Simulation summary

Q: What does SevenNet-0 (machine-learned potential) give for CrHfC₂ (space group R3̄m, rhombohedral)?
A: The average volume per atom is 10.4 Å³/atom.

Q: What does PBE give for InGaScAlSe6 (space group R3) (remark: doubtful: it includes the strain energy of another functional's geometry)?
A: The E_form is -0.80 eV per atom.

Q: What does SevenNet-l3i5+D3(BJ) (machine-learned potential) give for InGaS2 (space group R3m)?
A: The B_0 is 30 GPa.

Q: What does r²SCAN give for hexagonal gallium(III) phosphide?
A: The direction-averaged hole mass m_h (harmonic mean) is 0.283 m0, the modulus of rigidity (Hill average) is 57.93 GPa, the VRH-averaged elastic modulus E is 142.6 GPa, the second-order elastic constant C11 is 173.0 GPa and the second-order elastic constant C12 is 54.37 GPa.
In the lab, GaP (F-43m) shows a hole mass of 0.6 m_e (single value), a shear modulus of 56.5 GPa and a Young's modulus of 140 GPa.

Task: estimate the HSE06 result for Li₂NbBiO₆ (space group R3, rhombohedral).
Answer: computed electronic band gap 0.40 eV

Q: What does PET-OMat-S (machine-learned potential) give for Fe₂CoMn (space group Cmcm, orthorhombic)?
A: The E_form is 0.01 eV per atom.

Q: What does PBEsol give for Zr₃CN₂ (space group Immm, orthorhombic)?
A: The a-axis length is 3.244 Å, the cell length b is 4.581 Å, the cell parameter along the c axis is 9.736 Å, the ρ_calc is 7.201 g cm⁻³, the average nearest-neighbour interatomic distance is 2.285 Å and the shortest bond length from N to its first coordination sphere is 2.286 Å.

Q: What does PBE give for Pr₂Co₄Ni₃B₃ (space group P6/mmm, hexagonal)?
A: The E_form is -0.28 eV per atom.

Task: estimate the r2SCAN+D3(BJ) result for AlB7N8 (space group Imm2).
Answer: a-axis length 2.569 Å, cell length b 26.62 Å, cell parameter along the c axis 4.516 Å, ρ_calc 2.309 g cm⁻³ and average nearest-neighbour interatomic distance 1.472 Å

Q: What does GFN1-xTB (tight binding) give for WMoSe₄ (space group Pmma, orthorhombic) (remark: doubtful: it relaxed to a cell whose proportions differ from the given one's by over 8%)?
A: The computed minimum vertical band gap is 1.385 eV.
Measurements on WMoSe4 (alloy, P63/mmc) find a smallest direct gap of 1.6 eV (80 K, reflectance).

Task: estimate the PBEsol result for a sheet of PtSe2.
Answer: ionization potential 5.73 eV

Q: What does EAM (force field) give for Co2PtNi (space group Cmmm) (remark: without LO-TO splitting)?
A: The ω_max(Γ) is 284 1/cm.

Task: estimate the optB88-vdW result for zinc-blende SiSn.
Answer: B_0 52 GPa

Task: estimate the PBE+D3(BJ) result for LiAlBr4 (space group Cmmm).
Answer: mean clamped-ion dielectric constant 3.891 and direction-averaged n(0) 1.973

Task: estimate the BLYP result for SrBiCuS3 (space group Cmcm) (remark: without LO-TO splitting).
Answer: ω_max(Γ) 247 1/cm

Q: What does MACE-MPA-0 (machine-learned potential) give for Mg₂TiHfO₆ (space group R3, rhombohedral)?
A: The E_form is -3.22 eV per atom.

Q: What does SevenNet-l3i5 (machine-learned potential) give for CaV2O6 (space group C2/m) (-0.5% uniaxial strain along [001])?
A: The average volume per atom is 15.5 Å³/atom.

Task: estimate the PBEsol result for CoAlCu₂ (space group P4mm, tetragonal).
Answer: unscreened plasma frequency along c 3.801 eV, direction-averaged ρλ 11.55 10⁻¹⁶ Ω m², ρ_0λ within the basal plane 10.30 10⁻¹⁶ Ω m² and product of resistivity and electron mean free path along the c direction 15.23 10⁻¹⁶ Ω m²

Task: estimate the PBEsol result for a nanosheet of WMo₃O₁₂ (in-plane uniaxial ε = +0.5%, ⊥ shortest lattice translation) (remark: doubtful).
Answer: E_vac − E_CBM 8.00 eV

Q: What does PBEsol give for Ga₃AlAsSb₃ (space group R3m, rhombohedral) (+3% equibiaxial strain in (0001))?
A: The E_strain is 17.52 meV per atom and the mean biaxial stress (tension positive) is 3.349 GPa.

Task: estimate the PBE result for HfAl (space group P6̄m2, hexagonal).
Answer: N(E) within ~0.2 eV of E_F 1.114 states/eV per atom and average band velocity magnitude at E_F 3.717 10⁵ m/s

Task: estimate the PBEsol result for RbMgF₃ (rubidium magnesium trifluoride) (space group Pm3̄m, cubic) (constrained to the KMgF₃ lattice).
Answer: computed minimum vertical band gap 7.700 eV

Q: What does PBE+D2 give for AlB₅P₆ (space group Amm2, orthorhombic) (at a pressure of 6 GPa)?
A: The computed electronic band gap is 0.00 eV.

Q: What does PBEsol give for α-quartz silicon dioxide (+1.2% equibiaxial strain in (0001))?
A: The frequency of the lowest Γ-point optical mode (negative values denote imaginary frequencies) is 113.4 1/cm, the mean clamped-ion dielectric constant is 2.450, the direction-averaged n(0) is 1.565 and the optical anisotropy Δn (n_e − n_o) is 0.006.
Experiment gives unstrained SiO2 (quartz, P3121) a refractive index of 1.54 (at 633 nm) and a size of the birefringence of 0.009 (amethyst quartz). Experiment gives unstrained SiO2 (α-quartz, P3121) an electronic permittivity of 2.4.